* ZnMnVN3 (space group C2221): DFT (r2SCAN) calculated bandgap energy 0.9 eV
* LaGaWO6 (space group P2/c): DFT (r2SCAN) net magnetic moment μ 0.0 Bohr magnetons per atom
* Pt3Ge5 (space group P6_3/mmc): DFT (r2SCAN) calculated density 11.02 g/cm^3, formation energy ΔEcp relative to the most competing phases 56 meV/atom, cohesive energy (E_coh) 4.88 eV per atom, DOS(EF) 0.29 per eV per atom
* NbMn6Al6Si8 (space group C2): DFT (r2SCAN) V/N 13 Å³/atom
* strontium metasilicate (SrSiO3) (space group Pm-3m): DFT (r2SCAN) calculated density 5.55 g/cm^3, formation energy ΔEcp relative to the most competing phases 278 meV/atom, cohesive energy (E_coh) 5.99 eV per atom [lab value: SrSiO3 (hexagonal SrSiO3): density 3.65 g/cm³ (single crystal)]
* ScTiPt2 (space group Cmcm): DFT (r2SCAN) net magnetic moment μ 0.0 Bohr magnetons per atom
* CaIn2Te4 (space group P4/nbm): r²SCAN+rVV10 V/N 34 Å³/atom
* Li3FeO4 (space group Pmn21): r²SCAN+U calculated density 2.84 g/cm^3, formation energy ΔEcp relative to the most competing phases 119 meV/atom
* germanium selenide (GeSe) (space group Pm): QSGW with the vertex bandgap Eg (QSGW + vertex) 0.69 eV, lowest direct QP bandgap (QSGW incl. vertex correction) 0.82 eV [lab value: GeSe (Pnma): band gap 1.08 eV (indirect); GeSe (orthorhombic layered, Pnma): smallest direct gap 1.21 eV (300 K, photoreflectance)]
* Na4WSe4S (space group P-1), nonmagnetic calculation: DFT (r2SCAN) V/N 28 Å³/atom
* barium sulfide (BaS) (space group P6_3/mmc): a learned potential, on a structure that the potential relaxed and DFT didn't volume after relaxation with a machine-learning interatomic potential instead of DFT 31.63 Å³/atom, formation energy from a machine-learning potential on its own relaxed structure without DFT relaxation -2.382 eV per atom, machine-learned force field energy above the hull of competing phases (MLFF-optimised geometry, not optimised by DFT) 75 meV/atom [lab value: BaS (Fm-3m): volume 32.58 Å³/atom (diffraction), formation enthalpy -459 kJ/mol (298 K, thermochemical tables)]
* RhVS3 (space group R-3): r²SCAN+rVV10 V/N 17 Å³/atom
* Ni2In-type dicobalt germanide, double counting: fixed, bands: r2scan, kelvin: 600: r²SCAN+DMFT at 600 K with a fixed double counting, paramagnetic paramagnetic DMFT band gap 0.0 eV, largest long-time local moment (z component, paramagnetic DMFT) 0.40 Bohr magnetons, largest equal-time local moment along one axis in DMFT 1.46 Bohr magnetons [lab value: Co2Ge (hexagonal, P63/mmc): band gap 0 eV (metallic, no gap)]
* Li6Mn2ON2S (space group P4mm): derived from the RPA on the spins' coupling (on r²SCAN+U's orbitals) RPA stabilisation of the most favourable antiparallel state with respect to the ferromagnet 914 meV per magnetic atom
* aluminum sulfide (Al2S3) (space group Pbcn): DFT (r2SCAN) net magnetic moment μ 0.0 Bohr magnetons per atom
* Ti6N (space group P-31c): DFT (r2SCAN) V/N 15 Å³/atom